First-principles data

According to rigid-ion Morse (force field), ordered Mg0.5Zn0.5Al2O4 [F-43m, #216] has a volume of 9.4 Å³ per atom.
At the r2SCAN level, Ag2 Hg1 Si1 Te4 [I-42m, #121] shows a volume of 31.6 Å³ per atom.
At the EAM (force field) level, Ta1 Ti3 [Fm-3m, #225] shows a volume of 17.8 Å³ per atom.
According to PBE, chalcopyrite silver aluminum telluride has a volume of 31.4 Å³ per atom. Measurements on it find a volume of 29.31 Å³/atom (diffraction).
At the PET-OMat-S+D3(BJ) (machine-learned potential) level, CdI2-type platinum dioxide shows a volume of 12.0 Å³ per atom.
According to PET-OMAD-S (machine-learned potential), ordered CdSe0.5S0.5 [P-4m2, #115] has a volume of 26.4 Å³ per atom.
According to PBEsol, ordered AgCuZn0.5Cd0.5 [Imm2, #44] has a volume of 15.8 Å³ per atom.
At the LDA level, rock-salt HfN [Fm-3m] shows a volume of 11.1 Å³ per atom. Measurements on it find a volume of 11.53 Å³/atom (diffraction).
At the PBEsol level, Co1 Mn1 Pr1 Si2 [I-4m2, #119] shows a volume of 14.8 Å³ per atom.
At the SevenNet-0 (machine-learned potential) level, fluorite-type nickel disilicide shows a volume of 13.4 Å³ per atom. As measured, NiSi2 (Fm-3m) has a volume of 13.17 Å³/atom (diffraction).
At the PBE level, Al2 In1 O6 Sc1 [R3, #146] shows a volume of 10.3 Å³ per atom.
At the PBE+D3(BJ) level, α-vanadium(V) oxide [Pmmn, #59] shows a volume of 12.9 Å³ per atom. Experimentally, it has a volume of 12.65 Å³/atom (diffraction).
At the PBE level, Hf1 O1 S3 Sn1 [Cm, #8] shows a volume of 21.5 Å³ per atom.
According to PBE, hafnium carbide [P6_3/mmc, #194] has a volume of 14.9 Å³ per atom.
According to r2SCAN+rVV10, Ba4 Cl5 F3 [Pm, #6] has a volume of 25.1 Å³ per atom.
According to PET-OMat-S (machine-learned potential), orthorhombic iron ditelluride has a volume of 21.3 Å³ per atom. When it is measured, the volume is 21.44 Å³/atom (diffraction).
At the PBE+D3(BJ) level, Bi2Nb2Te3Se5 [Pm] shows a volume of 27.6 Å³ per atom.
At the PBE level, Co2 Mo1 Ti3 [Fmm2, #42] shows a volume of 14.4 Å³ per atom.
At the AM05 level, ordered YHfZr1.5Ti0.5 [Fmm2, #42] shows a volume of 23.3 Å³ per atom.
According to MACE-MPA-0 (machine-learned potential), KIn4 [I4/mmm] has a volume of 31.9 Å³ per atom.
At the PBEsol level, beryllium telluride [F-43m, #216] shows a volume of 22.0 Å³ per atom.
According to SevenNet-0 (machine-learned potential), Ag4 C1 Ge1 S6 [Cm, #8] has a volume of 24.1 Å³ per atom.
At the LDA level, beta-tin silicon shows a volume of 14.9 Å³ per atom. When Si (Fd-3m) is measured, the volume is 20.02 Å³/atom (300 K, diffraction).
According to SevenNet-l3i5 (machine-learned potential), ordered Zr0.5Ti0.5Si2 [F222, #22] has a volume of 15.3 Å³ per atom.
According to MACE-MPA-0 (machine-learned potential), Hf1 O8 V2 W1 [Pmmm, #47] has a volume of 11.7 Å³ per atom.
At the PBE+D3(BJ) level, Hf1 Se1 Te1 [P3m1, #156] shows a volume of 26.5 Å³ per atom.
At the PBEsol level, As1 Cd1 K4 P1 [R3m, #160] shows a volume of 36.2 Å³ per atom.
At the r2SCAN+D3(BJ)-ATM level, Li2TaNbO6 [R-3] shows a volume of 10.5 Å³ per atom.
At the MACE-MPA-0 (machine-learned potential) level, VMn7CN [P4/mmm] shows a volume of 10.9 Å³ per atom.
According to PBEsol, spinel MnIn2O4 (remark: not the ground state) has a volume of 13.1 Å³ per atom.
According to PBE, thortveitite-type lutetium pyrosilicate has a volume of 12.9 Å³ per atom. In experiments on it, the volume is 12.51 Å³/atom (293 K, diffraction).
At the MACE-MPA-0 (machine-learned potential) level, Bi3 Sb1 Y4 [Pm-3m, #221] shows a volume of 31.5 Å³ per atom.